We ran DFT-PBEsol on Na (space group Im-3m) and found that its bulk elastic modulus is 8 GPa. When Na (Im-3m) is measured, the bulk modulus is 6.815 GPa (bcc). When NiSO4·H2O (space group C2/c) is calculated with PBE+U, the length of lattice vector a is 6.789 angstrom, the cell length b is 7.889 angstrom, the c lattice constant is 7.563 angstrom and the β is 115.98 degrees. In the lab, NiSO4·H2O (C2/c) shows a = 6.829, b = 7.605, c = 7.463 Å (monoclinic kieserite type (alpha), single crystal, 293 K, C2/c setting, single-crystal XRD, on the paper's own axes). When TaCl3 (space group C2/m) is calculated with PET-OMat (a learned potential that was trained on PBE), at its own relaxed structure and not DFT's, the average volume per atom is 26.7 Å³/atom. Measurements on TaCl3 (Fd-3m) find a volume of 41.17 Å³/atom (diffraction). We ran DFT-PBE on orthorhombic PbHfO3 (space group Pbam) (remark: of the electrons alone, at long wavelengths) and found that its real part of the refractive index is 2.45 and its optical birefringence is 0.0520. When ilmenite NiTiO3 (space group R-3) (on the r2SCAN+U structure) is calculated with r²SCAN with its own U and V, the computed bandgap energy is 4.82 eV. We ran r²SCAN+D4 on alpha-CoI2 (space group P-3m1) and found that its length of lattice vector a is 4.026 angstrom and its c lattice constant is 6.667 angstrom. Experimentally, it has a = 3.96, c = 6.65 Å (CdI2 type). We ran BEEF-vdW on SrMg3SiN4 (space group I41/a) and found that its average volume per atom is 12.9 Å³/atom. In experiments on it, the volume is 12.40 Å³/atom (293 K, diffraction). When CaV2O6 (space group C2/m) is calculated with PBE+D3, the static dielectric constant ε0 is 12.6. As measured, it has a static permittivity of 10.2 (powder, microwave dielectric measurement).